Compound, Symmetry, System, Method, Remark, Result, experiment
cotunnite-type SnCl2, -, +4.5% biaxial strain in the (100) plane, HSE06@PBE, -, calculated band gap 3.88 eV, "unstrained SnCl2 (Pnma): band gap = 3.9 eV (300 K, diffuse reflectance)"
D03 Fe3Si, -, -, DFT-PBE, -, density of states within about 0.2 eV of the Fermi level 0.853 states/eV per atom; mean Fermi velocity 2.088 10⁵ m/s; spin polarisation near the Fermi level 14.06 %; largest spin moment on one atom 2.476 μB, "ordered moment = 2.15 μB (Cu2MnAl type, for Fe, Fe II site)"
AgCrSeTe, R3m, -, DFT-PBEsol, -, energy of formation -0.17 eV/atom, -
MoS2, -, freestanding sheet, DFT-PBEsol, without LO-TO splitting, top optical phonon 473 cm-1, -
Pb4SSe2Te, Pm, -, DFT-PBEsol, -, mean electron mass 0.37 m_e, -
Gd4Ni2Sn5, C2/m, -, PBE+U, -, net moment 2.62 μB/atom, -
SrSnNbTiO6, F-43m, -1.5% biaxial strain in the (001) plane, DFT-PBE, -, density 5.840 g/cm³; mean distance to the nearest neighbour 2.139 Å; shortest distance from Sn to its first shell of neighbours 2.790 Å; longest distance from Sn to its first shell of neighbours 2.826 Å; strain normal to the (001) plane 1.043 %, -
Yb2SO, P4/mmm, -, DFT-PBE, doubtful, lattice constant a 3.705 Å; mean distance to the nearest neighbour 2.620 Å; shortest distance from O to its first shell of neighbours 2.620 Å, -
BaHg2PAs, P4mm, -, DFT-PBEsol, -, energy of formation -0.31 eV/atom, -
Ga4AsSb3, R3m, +4.5% biaxial strain in the (0001) plane, MACE-MPA-0+D3(BJ) (machine-learned potential), -, volume 29.1 Å³/atom, -
ZrWO5, Pmn2_1, -, DFT-PBEsol, -, mean electron mass 0.68 m_e, -
ScPb2SbO6, P4/mmm, +3.6% biaxial strain in the (100) plane, DFT-PBE, -, mean electron mass 0.35 m_e, -
InI3, P21/c, -, rev-vdW-DF2, -, calculated band gap 1.84 eV, "band gap = 2.71 eV (powder, diffuse reflectance)"
Ba2RuTaO6, Fm-3m, -, DFT-r2SCAN, -, net moment 0.10 μB/atom, -
La2O3, P-3m1, -2.4% biaxial strain in the (10-10) plane, HSE06@PBE, -, calculated band gap 5.45 eV, "unstrained La2O3 (P-3m1): band gap = 5.4 eV (single crystal, optical absorption edge)"
ScNi2In, Fm-3m, -, DFT-PBE, -, elastic Debye temperature 354.7 K, -
CrFeSb2, P-3m1, -, optB88-vdW, -, density of states within about 0.2 eV of the Fermi level 0.764 states/eV per atom; mean Fermi velocity 3.174 10⁵ m/s; spin polarisation near the Fermi level 51.02 %; largest spin moment on one atom 2.575 μB, -
SnPbSeTe, P2_1/m, -1.2% biaxial strain in the (100) plane, PET-OMAD-S (machine-learned potential), -, "energy relative to the unstrained cell 2.277 meV/atom; mean in-plane stress, positive in tension -1.050 GPa", -
L10 CuNi, P4/mmm, "+3% uniaxial strain along [100], other dimensions held", PET-MAD-S 1.6 (machine-learned potential), -, lowest optical phonon at the zone centre (negative if imaginary) 200.7 cm⁻¹, -
galena (PbS), -, -, DFT-PBE, -, volume 27.0 Å³/atom, "volume = 25.98 Å³/atom (200 K, diffraction)"
In2SeS, P-6m2, -, DFT-HSE06, -, calculated band gap 1.27 eV, -
In2AlPSb2, I-4m2, -, DFT (LDA), -, bulk modulus 56 GPa, -
ZrVH4, R-3m, -, MACE-MPA-0 (machine-learned potential), -, elastic constant C44 43.16 GPa; Poisson's ratio (Hill average) 0.352; longitudinal speed of sound in a polycrystal 6.358 km/s; transverse speed of sound in a polycrystal 3.037 km/s; elastic Debye temperature 510.0 K, -
dolomite-type MgCdC2O6, R-3, -, WC, -, mean electron mass 0.87 m_e, -